Calculated properties

SevenNet-0 (machine-learned potential) predicts that hexagonal InLaO3 (P63/mmc, No. 194) (P = 8 GPa) has a cell volume per atom of 15.2 Å^3/atom. Experimentally, InLaO3 (Pnma) at ambient pressure has a volume of 13.97 Å³/atom (295 K, diffraction).
LAK gives tetragonal TaLiN2 (I-42d, No. 122) a cell volume per atom of 13.4 Å^3/atom.
GGA-PBEsol predicts that BeTe (F-43m) (+1.2% biaxial strain in the (110) plane) has a cell volume per atom of 22.4 Å^3/atom.
GGA-PBEsol gives tetragonal Ag2NbZr3 (P4/mmm, No. 123) a cell volume per atom of 19.6 Å^3/atom.
GGA-PBEsol gives HfRuCuSi2 (I-4m2) (+0.75% biaxial strain in the (001) plane) a cell volume per atom of 14.5 Å^3/atom.
SCAN predicts that TaRh7 (Fm-3m) has a cell volume per atom of 13.9 Å^3/atom.
N12 gives cubic SnAu4Mg (F-43m, No. 216) a cell volume per atom of 19.6 Å^3/atom.
r²SCAN predicts that TiIrNiGe (I-4m2) has a cell volume per atom of 13.5 Å^3/atom.
r²SCAN gives hexagonal Cu2Te (P63/mmc, No. 194) a cell volume per atom of 19.4 Å^3/atom.
PET-MAD-S 1.6 (machine-learned potential) gives cubic ordered Cd0.75Hg0.25Se (P-43m, No. 215) a cell volume per atom of 29.1 Å^3/atom.
LDA gives tetragonal BeSO4 (I-4, No. 82) a cell volume per atom of 11.2 Å^3/atom. Measurements on it find a volume of 11.59 Å³/atom (diffraction).
AM05 gives SrZnO2 (P3121) a cell volume per atom of 15.2 Å^3/atom. In experiments on SrZnO2 (Pnma), the volume is 13.90 Å³/atom (diffraction).
r²SCAN gives tetragonal AgCuTi4 (P4/mmm, No. 123) a cell volume per atom of 16.1 Å^3/atom.
HSEsol predicts that Pb2CdSn3S6 (C2/m) has a cell volume per atom of 24.1 Å^3/atom.
HSE06+D3(BJ) predicts that Al2InGaTe2SeS (Cm) has a cell volume per atom of 27.3 Å^3/atom.
PET-OMAD-S (machine-learned potential) gives rhombohedral YLiS2 (R-3m, No. 166) a cell volume per atom of 19.6 Å^3/atom.
optPBE-vdW gives hexagonal Ag2B (P63/mmc, No. 194) a cell volume per atom of 14.7 Å^3/atom.
r2SCAN+SOC predicts that orthorhombic W2Ti2CN (Imm2, No. 44) has a cell volume per atom of 12.3 Å^3/atom.
r²SCAN gives orthorhombic ordered Sc0.8Ga0.2N (Immm, No. 71) a cell volume per atom of 11.0 Å^3/atom.
GGA-PBEsol gives monoclinic FeMn3B4 (Pm, No. 6) a cell volume per atom of 8.0 Å^3/atom.
PET-OMAD-S (machine-learned potential) gives GeSi2 (C2/m) a cell volume per atom of 20.8 Å^3/atom.
PET-MAD-S 1.6+D3(BJ) (machine-learned potential) gives zinc-blende GaSb ((111) plane strained biaxially by +2.4%) a cell volume per atom of 29.5 Å^3/atom.
r²SCAN predicts that rhombohedral TiIn2MgO6 (R3, No. 146) has a cell volume per atom of 11.4 Å^3/atom.
TM predicts that Sc3Pd2Zn3Si (P-62m) has a cell volume per atom of 16.7 Å^3/atom.